Cs₂P₂Se₆Sn [P2₁/c] by vdW-DF-cx => formation enthalpy -0.60 eV/atom
O₁₂Rb₂Se₄Zn₃ [P2₁/c] by MS2 => cell length a 14.043 angstrom, length of lattice vector b 7.176 angstrom, length of lattice vector c 14.845 angstrom, ∠(a, c) 95.17 deg
Bi₂I₄O₁₃ [P2₁2₁2₁], geometry: r2SCAN by r2SCAN0 => theoretical band-gap energy 5.47 eV
chalcopyrite P₂SnZn [I4̄2d] by HSE06+D3 => formation enthalpy -0.24 eV/atom; vs measured: formation enthalpy = -86.6 kJ/mol
Fe2As [P4/nmm] by LDA => second-order elastic constant C33 390 GPa, second-order elastic constant C44 29.8 GPa, second-order elastic constant C66 88.0 GPa
CaI₂ [P3̄m1] by LAK => formation enthalpy -1.77 eV/atom; vs measured: formation enthalpy = -535.9 kJ/mol (298 K)
EuGeLi₂S₄ [I4̄2m] by HSE (remark: in its own antiferromagnetic order) => net magnetic moment μ 0.00 μ_B/atom
Br₂Hg₃Se₂ [C2/m] by r2SCAN+rVV10 => energy required to separate the solid into free neutral atoms 1.95 eV/atom
Tl2Ba2CaCu2O8 [I4/mmm] by RPBE => cell length a 3.946 angstrom, length of lattice vector c 30.776 angstrom; vs measured: a = 3.855, c = 29.318 Å (O8+delta)
inverse Heusler Fe2CoSi [F-43m] by MS2 => formation enthalpy -0.35 eV/atom
kagome Bi₅CsTi₃ by rVV10 => net magnetic moment μ 0.00 μ_B/atom
cubic vacancy-ordered double perovskite I₆Rb₂Te by RPBE => volume 54.4 Å^3/atom
1T-FeI₂ by LDA => volume 24.5 Å^3/atom
half-Heusler NiSnTi [F4̄3m] by OFR2 => formation enthalpy -0.59 eV/atom
alpha-ClIn [P2₁3] by HSEsol => theoretical band-gap energy 2.57 eV
alpha-BeCl2 [Ibam] by B3LYP (remark: it relaxed far from the starting structure) => cell length a 8.987 angstrom, length of lattice vector b 16.434 angstrom, length of lattice vector c 5.297 angstrom; vs measured: a = 5.285, b = 9.807, c = 5.227 Å (diffraction, on the paper's own axes)
spinel MoNa₂O₄ by r2SCAN+rVV10 => ε_s 5.7; vs measured: static permittivity = 4.1 (α, ceramic, at 13.394 GHz, sintered at 660 °C)
cementite-type Pd₃Si by BLYP => formation enthalpy -0.48 eV/atom; vs measured: formation enthalpy = -0.655 eV/atom (298 K)
half-Heusler FeNbSb by LDA => cell length a 5.846 angstrom; vs measured: a = 5.956 Å (300 K, powder XRD)
CuMnO2 [C2/m] by HSE06+D3, Reuss's bound, as under hydrostatic pressure => bulk modulus 118 GPa; vs measured: bulk modulus = 116 GPa (monoclinic distorted delafossite, powder, synchrotron XRD in diamond anvil cell)
geversite (PtSb₂) by optB88-vdW => cell length a 6.570 angstrom; vs measured: a = 6.428 Å
MnPSe₃ [R3̄] by GGA-PBE => formation enthalpy -0.27 eV/atom
GdPd [Cmcm] by r²SCAN => site-resolved spin magnetic moment of Gd 7.13 μ_B
cubic CdSe [F4̄3m] by RPBE => cell length a 6.285 angstrom; vs measured: a = 6.05 Å (cubic, 300 K)